Simulation summary

HSEsol predicts that TiOCl [Pmmn, #59] has a formation enthalpy of -2.66 eV per atom. Experimentally, it has a formation enthalpy of -180 kcal/mol (298 K). optB86b-vdW predicts that Ga4SnSe7 [Pc] has a lattice parameter a of 7.631 Å, a length of lattice vector b of 6.709 Å, a lattice parameter c of 13.112 Å and a lattice angle β of 107.02 degrees. Experiment gives Ga4SnSe7 (Pc) a = 7.577, b = 6.666, c = 13.023 Å (293 K, X-ray diffraction, on the paper's own axes). PBE+D3 gives Co3Nb [P6_3mc, #186] a spin moment at the Nb site of 0.21 μ_B and a spin moment at the Co site of 1.38 μ_B. revTPSS gives hexagonal AlCe3 a net spin moment of 0.21 μB per atom. vdW-DF3-opt2 gives La2O2Te [I4/mmm, #139] a lattice parameter a of 4.109 Å and a lattice parameter c of 12.991 Å. Experimentally, it has a = 4.123, c = 13.096 Å (diffraction). HSE06+D3 gives B33 NiZr [Cmcm, #63] a lattice parameter a of 3.166 Å, a length of lattice vector b of 9.869 Å and a lattice parameter c of 4.013 Å. In experiments on it, a = 3.268, b = 9.937, c = 4.101 Å (diffraction, on the paper's own axes). r2SCAN meta-GGA gives K2Si2O5 [Cc, #9] a lattice parameter a of 16.424 Å, a length of lattice vector b of 11.256 Å, a lattice parameter c of 9.951 Å and a lattice angle β of 116.15 degrees. PBE0 gives TlBiS2 [R-3m] (on the r2SCAN+rVV10 structure) a theoretical Eg (direct) of 1.40 eV. In the lab, it shows a band gap of 0.4 eV. vdW-DF-cx gives A15 Mo3Si a single-crystal elastic constant C33 of 499 GPa, a single-crystal elastic constant C44 of 116 GPa and a single-crystal elastic constant C66 of 116 GPa. As measured, Mo3Si (Pm-3n) has a C44 of 130 GPa (single crystal, nanoindentation). r²SCAN-L predicts that BN [F-43m] has a lattice parameter a of 3.619 Å. As measured, it has a = 3.62 Å (cubic). HSE06+D3 gives rock-salt BaSe (remark: of the electrons alone, at long wavelengths) an index of refraction of 2.19 and a linear birefringence of 0.000. Measurements on BaSe (Fm-3m) find a refractive index of 2.268 (cubic, at 589 nm, 298 K). HSEsol gives penroseite (NiSe2) a volume per atom of 17.9 Å³ per atom. In experiments on it, the volume is 17.67 Å³/atom (diffraction).